Computed values

| Crystal | Space group | Case | Functional | Remark | Result | experiment |
|---|---|---|---|---|---|---|
| orthorhombic FeSeS | P2₁2₁2, no. 18 | 2/2 SL | GGA-PBE | - | volume 15.4 Å³/atom | - |
| rhombohedral CdZnSeTe | R3m, no. 160 | - | GGA-PBEsol | - | density 5.702 g/cm³; mean distance to the nearest neighbour 2.535 Å; lattice constant a 4.296 Å; lattice constant c 21.01 Å; mean distance from Cd to its 4 nearest neighbours 2.678 Å | - |
| orthorhombic HfIn intermetallic | Pnma, no. 62 | - | GGA-PBEsol | - | volume 21.9 Å³/atom | - |
| WSeTe | - | sheet, parallel-stacked bilayer, Se on top of W | HSE06@PBE | - | computed smallest direct gap 1.497 eV | - |
| tetragonal LiAl₃ intermetallic | I4/mmm, no. 139 | - | GGA-PBEsol | - | volume 16.2 Å³/atom | - |
| wurtzite InP | P6₃mc, no. 186 | - | LDA | - | volume 24.6 Å³/atom | InP (F-43m): volume = 25.27 Å³/atom (diffraction) |
| indium gallium sulfide (InGaS₂) | - | sheet, parallel-stacked bilayer, S on top of In | PBE+D3(BJ) | - | binding energy of the two layers 0.286 J/m² | - |
| Cu3Sn | P63/mmc | - | GGA-PBEsol | - | computed band gap 0.00 eV | Cu3Sn (Cmcm): band gap = 0 eV (metallic, no gap) |
| orthorhombic indium gallium selenide (InGaSe₂) | Pmn2₁, no. 31 | - | PET-OMAD-S (machine-learned potential) | - | formation energy -0.46 eV/atom | - |
| PbGeSe₂Te | - | sheet | LDA | doubtful | work function 5.96 eV | - |
| monoclinic Cd₂Pb₂SSeTe₂ | Pm, no. 6 | 1/1 SL | GGA-PBE | - | computed band gap 0.32 eV | - |
| NbW2CrAsP | Pm | 2 + 2 superlattice | GGA-PBE | - | formation energy -0.15 eV/atom | - |
| TiSe2 | - | sheet, two layers, turned 180°, Se over Se | optB88-vdW | - | density of states within about 0.2 eV of the Fermi level 0.211 states/eV per atom; binding energy of the two layers 0.263 J/m² | - |
| Nb | Im-3m | - | GGA-PBEsol | - | volume 17.4 Å³/atom | volume = 17.98 Å³/atom (diffraction) |
| ScVAlAs | Pm | - | GGA-PBEsol | - | volume 16.3 Å³/atom | - |
| trigonal Cd₂STe | P3m1, no. 156 | - | PET-MAD-S 1.6 (machine-learned potential) | - | volume 30.0 Å³/atom | - |
| Al2AsP | P3m1 | 1 + 1 superlattice | GFN1-xTB (tight binding) | - | volume 21.4 Å³/atom | - |
| monoclinic ZrSnSe₂S₂ | Cm, no. 8 | 1/1 SL | PBE+D3(BJ) | - | volume 24.0 Å³/atom | - |
| trigonal Ni₃SeS | P3, no. 143 | 3/3 SL | PET-OMat-S (machine-learned potential) | - | volume 14.3 Å³/atom | - |
| orthorhombic K₂PtSeS | Pmmm, no. 47 | 1/1 SL | HSE06@PBE | - | computed band gap 2.07 eV | - |
| orthorhombic HfGeSi₂O₈ | Imm2, no. 44 | 1/1 SL | GGA-PBEsol | - | hole mass (harmonic mean over directions) 1.545 m_e | - |
| tungsten sulfide (WS₂) | - | sheet | r2SCAN+rVV10+SOC | - | ionization potential 5.70 eV | - |
| CrPCl | - | sheet, two layers, turned 180°, P over Cl | rev-vdW-DF2 | - | largest spin moment on one atom 2.348 μB; binding energy of the two layers 0.260 J/m² | - |
| vanadium sulfide (VS₂) | - | sheet, bilayer, 180° twist, S on top of S | PBE+D3(BJ) | - | magnetic moment 0.29 μB/atom | - |